## Ni2CoGa (space group I4/mmm)
r2SCAN meta-GGA results
largest atomic magnetic moment: 1.70 Bohr magnetons
net magnetization: 0.58 T
magnitude of the spin polarisation P at the Fermi energy: 17 %
energy of the lowest non-ferromagnetic order relative to the ferromagnetic state: 65 meV per magnetic atom

## NiP3 (space group Im-3)
r2SCAN meta-GGA results
elastic shear modulus: 84 GPa
modulus of elasticity: 206 GPa

## SnBeAs2 (space group Pna2_1, #33)
G0W0 with spin-orbit coupling results
calculated bandgap: 1.2 eV

## PaB2C (space group Cmmm, #65)
r2SCAN meta-GGA results
net spin moment: 0.0 μB/atom

## InOs3Sc4 (space group Cmmm, #65)
r2SCAN meta-GGA results
V/N: 18 A^3/atom

## La5O2NS4 (space group C2/m, #12)
r2SCAN meta-GGA results
bulk elastic modulus: 82 GPa

## Ga3Nb8C7 (space group R-3m, #166)
r2SCAN meta-GGA results
heat of formation: -0.6 eV/atom

## hafnia (space group Pbcn, #60)
HSE06 hybrid DFT results
calculated smallest direct gap: 6.47 eV
measured: HfO2 (monoclinic, P21/c): smallest direct gap 5.61 eV (powder, 300 K, diffuse reflectance)

## PbMoSbO4 (space group P42/m)
r²SCAN+U+rVV10 results
bulk elastic modulus: 64 GPa

## Cu10Li12Te11 (space group P1, #1)
r²SCAN+rVV10 results
mass density: 5.70 g/cm^3
energy above the convex hull of competing phases: 31 meV per atom
atomisation energy per atom: 3.32 eV/atom

## SrHg3Ru4O12 (space group C2/m)
r2SCAN meta-GGA results
bulk elastic modulus: 87 GPa

## Ti13C12 (space group R-3)
r2SCAN meta-GGA results
heat of formation: -1.0 eV/atom